DFT results

H4NiPdS2O10 [P-1] was studied in DFT-PBE, where its formation energy equals -1.06 eV per atom.
Within r²SCAN+rVV10+SOC, Cd6SeS5 [P31m] (remark: doubtful: it includes the strain energy of another functional's geometry) is found to have a formation energy of -0.82 eV per atom.
rhombohedral Al2 In1 O6 Sc1 [R3, rhombohedral] was studied in DFT-PBE, where its formation energy equals -2.66 eV per atom.
ZrPtSi2 [Pmn21] was studied in DFT-PBE, where its formation energy equals -0.72 eV per atom.
Within DFT-PBE, TiRuNiAl [P4mm] (remark: doubtful: it includes the strain energy of another functional's geometry) is found to have a formation energy of -0.64 eV per atom.
Within DFT-PBE, hexagonal Ba4 O9 Ta2 [P6₃/m, hexagonal] (remark: doubtful: it includes the strain energy of another functional's geometry) is found to have a formation energy of -3.00 eV per atom.
In the lab, Ga1 Mn1 Ni2 (Fm-3m) shows a formation enthalpy of -119 kJ/mol (give or take 0.04, by high-temperature direct reaction calorimetry). tetragonal Ga1 Mn1 Ni2 [I4/mmm, tetragonal] was studied in PET-OMat-S (machine-learned potential), where its formation energy equals -0.31 eV per atom.
Within revPBE+D3(BJ), rhombohedral Al1 Ga2 In1 S6 [R3, rhombohedral] is found to have a formation energy of -0.83 eV per atom.
Al4In2As5P [Cm] was studied in PBEsol+D3 (remark: doubtful: it includes the strain energy of another functional's geometry), where its formation energy equals -0.37 eV per atom.
SnGeS2Se2 [Pm] was studied in PBE+D3 (remark: doubtful: it includes the strain energy of another functional's geometry), where its formation energy equals -0.29 eV per atom.
Within DFT-PBE, monoclinic Nb1 O4 Ru1 [P2₁/c, monoclinic] is found to have a formation energy of -1.73 eV per atom.
monoclinic Ba1 C1 Cl1 N1 S1 [P2₁/m, monoclinic] was studied in optB86b-vdW (remark: doubtful: it includes the strain energy of another functional's geometry), where its formation energy equals -1.29 eV per atom.
Within optB88-vdW, monoclinic Bi2 S2 Se1 [P2/m, monoclinic] is found to have a formation energy of -0.57 eV per atom.
monoclinic Al1 In1 N6 Sc4 [Cm, monoclinic] was studied in MACE-MPA-0 (machine-learned potential), where its formation energy equals -1.41 eV per atom.
RuIrSi4 [R-3m] was studied in DFT-PBEsol, where its formation energy equals -0.44 eV per atom.
Within DFT-PBE, monoclinic In2 N5 Sc2 Y1 [C2/m, monoclinic] (remark: doubtful: it includes the strain energy of another functional's geometry) is found to have a formation energy of -0.94 eV per atom.
Within WC, trigonal Ba3 N2 O12 Si6 [P-3, trigonal] (remark: doubtful: it includes the strain energy of another functional's geometry) is found to have a formation energy of -2.79 eV per atom.
When LaNi5 (P6/mmm) is measured, the formation enthalpy is -159.1 kJ/mol (298 K, HCl solution calorimetry). CaCu5-type lanthanum pentanickel [P6/mmm, hexagonal] was studied in optB88-vdW, where its formation energy equals -0.32 eV per atom.
tetragonal As1 Ga4 P2 Sb1 [I-4, tetragonal] was studied in DFT-PBEsol, where its formation energy equals -0.29 eV per atom.
Within DFT-r2SCAN, Ni2Cu3 [C2/m] is found to have a formation energy of 0.04 eV per atom.
rhombohedral Hg1 Mg1 S6 Si2 [R3, rhombohedral] was studied in DFT-PBEsol, where its formation energy equals -0.64 eV per atom.
Within PET-OMat-S (machine-learned potential), cubic B3 Ca4 Li1 N6 [Im-3m, cubic] is found to have a formation energy of -1.21 eV per atom.
triclinic Ge1 Mg1 N4 Si1 Sn1 [P1, triclinic] was studied in SevenNet-0 (machine-learned potential), where its formation energy equals -0.45 eV per atom.
Within PET-MAD-S 1.6 (machine-learned potential), hexagonal Al1 C1 Nb1 Ti1 [P6₃mc, hexagonal] is found to have a formation energy of -0.75 eV per atom.
Experiment gives Na3SbO4 (phase not stated) a formation enthalpy of -352 kcal/mol (298 K). monoclinic trisodium antimonate [P2/c, monoclinic] was studied in PBE+D3 (remark: doubtful: it includes the strain energy of another functional's geometry), where its formation energy equals -1.70 eV per atom.
Within DFT (LDA), PbCdSSe [R3m] (remark: doubtful: it includes the strain energy of another functional's geometry) is found to have a formation energy of -0.47 eV per atom.
cubic Ba1 Hf1 O6 Pb1 Sr1 [F-43m, cubic] was studied in MACE-MPA-0 (machine-learned potential), where its formation energy equals -2.66 eV per atom.
trigonal Mo1 O9 Re1 W1 [P3m1, trigonal] was studied in DFT-PBEsol, where its formation energy equals -1.95 eV per atom.
trigonal Cd1 Mg2 O4 Zn1 [P3m1, trigonal] was studied in DFT-PBE, where its formation energy equals -1.88 eV per atom.
IrCo4 [C2/m] was studied in DFT-PBE, where its formation energy equals 0.05 eV per atom.
A free-standing 2D crystal of rhombohedral Bi1 Ge1 Sb1 Te4 [R3m, rhombohedral] (1 layer) was studied in rev-vdW-DF2, where its formation energy equals -0.09 eV per atom.
A free-standing 2D crystal of monoclinic Mo1 Pt1 S3 Se1 [Pm, monoclinic] (1 layer) was studied in optB88-vdW (remark: doubtful: it includes the strain energy of another functional's geometry), where its formation energy equals -0.45 eV per atom.